Simulation summary

Task: estimate the r²SCAN result for alpha-LiGaO2 ([11-20] axis strained uniaxially by +2.4%) (remark: doubtful).
Answer: hole conductivity effective mass (directional harmonic mean) 1.666 m0

Task: estimate the r²SCAN result for hexagonal NaAuSe (P63/mmc) (remark: doubtful: the cell is unstable against strain in DFT).
Answer: c11 77.01 GPa, c12 117.8 GPa, c13 13.98 GPa, c33 34.36 GPa and c44 7.55 GPa

Q: What does LDA give for trigonal HfSi3O8 (P3m1)?
A: The mass density is 2.774 g/cm3, the average nearest-neighbor distance is 1.631 angstrom, the unit-cell parameter a is 5.412 angstrom, the lattice constant c is 9.223 angstrom and the ⟨d⟩ from the Hf site to its 4 NNs is 1.891 angstrom.

Q: What does GGA-PBEsol give for tetragonal SrLa2Cu2O6 (I4/mmm) ([100] axis strained uniaxially by -1%)?
A: The lattice constant c is 19.75 angstrom, the mass density is 6.812 g/cm3, the average nearest-neighbor distance is 2.112 angstrom, the shortest O nearest-neighbour distance is 1.894 angstrom, the longest O–X distance (X = first-shell neighbor) is 2.310 angstrom and the average transverse strain is 0.263 %.
As measured, unstrained SrLa2Cu2O6 (I4/mmm) has a = 3.865, c = 19.941 Å.

Task: estimate the GGA-PBEsol result for cubic Rb2CrF6 (Fm-3m) (+2% isotropic strain within the (001) plane).
Answer: cell volume per atom 17 Å3/atom
In experiments on unstrained Rb2CrF6 (Fm-3m), the volume is 17.20 Å³/atom (diffraction).

Task: estimate the GGA-PBEsol result for CsAgO (I4/mmm) (started as I4/m).
Answer: lowest ω_opt(Γ) (< 0 if imaginary) 34.25 cm⁻¹, average ε_∞ 4.014 and static refractive index n(0) averaged over directions 2.003

Q: What does GGA-PBE give for monoclinic SnSi2Ge3 (Cc)?
A: The hole conductivity effective mass (directional harmonic mean) is 0.076 m0 and the total energy with respect to the Imm2-ordered phase is -2.841 meV/atom.

Q: What does GGA-PBEsol give for rhombohedral ordered Hg0.8Zn0.2Se (R3m) (uniaxial strain ∥ [0001]: +2%, transverse dimensions constant)?
A: The average nearest-neighbor distance is 2.613 angstrom, the shortest Zn nearest-neighbour distance is 2.462 angstrom and the longest Zn–X distance (X = first-shell neighbor) is 2.563 angstrom.

Task: estimate the r²SCAN result for cubic MgCd2 (Fd-3m) (lattice parameters set to MgZn2 values).
Answer: ν_VRH 0.321, longitudinal wave velocity of the polycrystalline aggregate 6.428 km/s, polycrystalline transverse sound velocity 3.298 km/s and elastic-constant Debye temperature T_D 436.0 K

Q: What does r²SCAN give for rhombohedral LiNbO3 (R3c) ([11-20] axis strained uniaxially by -0.5%)?
A: The E(ε) − E(0) is 0.144 meV/atom and the uniaxial stress σ (positive in tension) is -0.861 GPa.

Q: What does r²SCAN give for Co6PtNi (P-6m2)?
A: The density of states N(E) averaged over approximately E_F ± 0.2 eV is 0.535 states/eV per atom, the spin polarization near E_F is -52.55 % and the largest local spin magnetic moment μ_spin is 1.906 μB.

Q: What does GGA-PBE give for cubic CrSi2 (Fm-3m)?
A: The magnetic moment is 0.9 Bohr magnetons per atom.

Task: estimate the GGA-PBEsol result for a two-dimensional structure of MoSSe (strained -2% along both in-plane axes).
Answer: lowest ω_opt(Γ) (< 0 if imaginary) 208.5 cm⁻¹

Q: What does PBE+D3(BJ) give for TaMoAs2Cl2 (Cm) (+2.4% uniaxial strain along [001], other dimensions held)?
A: The density of states N(E) averaged over approximately E_F ± 0.2 eV is 0.505 states/eV per atom, the E(ε) − E(0) is 5.324 meV/atom and the uniaxial stress σ (positive in tension) is 4.096 GPa.

Task: estimate the GGA-PBEsol result for monoclinic Ca2SiO4 (P21/c) (uniaxial strain ∥ [100]: -4.5%, transverse dimensions constant).
Answer: average nearest-neighbor distance 1.808 angstrom, shortest Ca nearest-neighbour distance 2.243 angstrom and longest Ca–X distance (X = first-shell neighbor) 2.563 angstrom

Q: What does WC give for HfWN2 (P-6m2) (-0.8% uniaxial strain along [0001])?
A: The density of states N(E) averaged over approximately E_F ± 0.2 eV is 0.329 states/eV per atom.

Q: What does r²SCAN give for orthorhombic CaTiO3 (Pnma) (+2% biaxial strain in the (001) plane)?
A: The E(ε) − E(0) is 9.131 meV/atom and the mean biaxial stress (tension positive) is 6.628 GPa.

Q: What does PET-OMat-S (machine-learned potential) give for orthorhombic MnFePtNi (Pmmm)?
A: The lowest ω_opt(Γ) (< 0 if imaginary) is 130.3 cm⁻¹.

Q: What does HSE give for orthorhombic MgMnSeTe (Pmm2) (remark: not the ground state)?
A: The largest local spin magnetic moment μ_spin is 4.488 μB.

Task: estimate the LDA result for Sr2LaNbO6 (Amm2).
Answer: average electron effective mass 0.51 m0

Task: estimate the GGA-PBEsol result for rutile RuO2.
Answer: cell volume per atom 10 Å3/atom
Measurements on it find a volume of 10.45 Å³/atom (diffraction).

Task: estimate the revPBE result for cubic Ag (Im-3m).
Answer: avg. Fermi velocity v_F 13.94 10⁵ m/s, c11 84.74 GPa, c12 88.23 GPa and c44 57.89 GPa

Q: What does GGA-PBEsol give for monoclinic Hf2Zr5N7 (C2/m) (33% unlike-species pairs, C2/m ordering)?
A: The cell volume per atom is 12 Å3/atom.

Task: estimate the LDA result for orthorhombic SiCN2H5BrCl2 (Pmm2) (under 2 GPa).
Answer: average electron effective mass 0.25 m0

Q: What does GGA-PBE give for trigonal ordered HgS0.5Se0.5 (P3m1) (-2% isotropic strain within the (0001) plane)?
A: The unit-cell parameter a is 4.250 angstrom, the lattice constant c is 7.221 angstrom, the mass density is 7.531 g/cm3, the average nearest-neighbor distance is 2.610 angstrom, the shortest Se nearest-neighbour distance is 2.675 angstrom and the longest Se–X distance (X = first-shell neighbor) is 2.702 angstrom.

Task: estimate the GGA-PBEsol result for LaScTa2O8 (Cm) (+1% biaxial strain in the (001) plane).
Answer: E(ε) − E(0) 1.815 meV/atom and mean biaxial stress (tension positive) 2.370 GPa

Q: What does GGA-PBEsol give for orthorhombic Sc3Hf2N3O4 (Immm)?
A: The mass density is 6.479 g/cm3, the average nearest-neighbor distance is 2.032 angstrom, the unit-cell parameter a is 3.788 angstrom, the b-axis length is 4.191 angstrom, the lattice constant c is 19.30 angstrom and the ⟨d⟩ from the Hf site to its 6 NNs is 2.064 angstrom.

Q: What does GGA-PBEsol give for monoclinic GeSi2N4 (Cc) ([001] axis strained uniaxially by -3%)?
A: The unit-cell parameter a is 6.491 angstrom, the b-axis length is 9.394 angstrom, the lattice constant c is 5.516 angstrom, the mass density is 4.402 g/cm3, the average nearest-neighbor distance is 1.741 angstrom and the shortest N nearest-neighbour distance is 1.716 angstrom.

Q: What does optB88-vdW give for monoclinic TaNb5N6 (C2/m) ((001)-plane biaxial strain: +2%, cell clamped out of plane)?
A: The density of states N(E) averaged over approximately E_F ± 0.4 eV is 0.407 states/eV per atom.

Task: estimate the MACE-MPA-0 (machine-learned potential) result for rhombohedral LiBiO3 (R3c).
Answer: lowest ω_opt(Γ) (< 0 if imaginary) 114.5 cm⁻¹

Task: estimate the AM05 result for MnP-type NiGe (-0.75% isotropic strain within the (001) plane).
Answer: density of states N(E) averaged over approximately E_F ± 0.2 eV 0.306 states/eV per atom

Q: What does HSE06@PBE give for orthorhombic ordered W0.5Mo0.5Se2 (Pmma) (+2% isotropic strain within the (100) plane)?
A: The computed minimum direct energy gap is 1.589 eV.
In the lab, unstrained W0.5Mo0.5Se2 (alloy, P63/mmc) shows a smallest direct gap of 1.6 eV (80 K, reflectance).